First-principles data

* Ti3Pt2PdZn2Al in Amm2, (010) surface, 12.8 Å film: HISS (remark: doubtful: it includes the strain energy of another functional's geometry) surface energy per unit area 2.33 J/m^2
* lithium strontium orthosilicate in I-42m, neutral Si_Li, 32-atom supercell: PBEsol net μ_spin per cell 0.999 Bohr magnetons, maximum site-projected spin moment 0.232 Bohr magnetons
* GaAl5Ag12 in P-62m: HSE06 formation enthalpy -0.07 eV/atom
* rutile GeO2 in P42/mnm, Nb substituting for Ge, 1 in 8: DD-PBE0 calculated widest DOS gap near the Fermi level E_F 2.139 eV, calculated energy gap between occupied and unoccupied states 1.966 eV, net μ_spin per cell 1 Bohr magnetons, maximum site-projected spin moment 0.548 Bohr magnetons [observed: undoped GeO2 (rutile, P42/mnm): band gap = 4.6 eV (single crystal, spectroscopic ellipsometry)]
* Zr7HfN8 in C2/m: r2SCAN lattice parameter a 5.607 Å, b lattice parameter 3.235 Å, c lattice constant 21.25 Å
* ZrGe2N4 in I-42d: r2SCAN (remark: doubtful: the cell and its end members may not have kept one structure) enthalpy of mixing ΔH_mix from the I-43d end members Zr3N4 and Ge3N4 69.75 meV atom⁻¹
* NiMg5 in P-62m, neutral V_Mg (next to 10 Mg and 2 Ni), 36-atom supercell: r2SCAN N(E) within ~0.4 eV of E_F 0.447 states/eV per atom
* Mg2Cd4Se3S2Te in Cm: PBEsol+D3(BJ) calculated band-gap energy 0.84 eV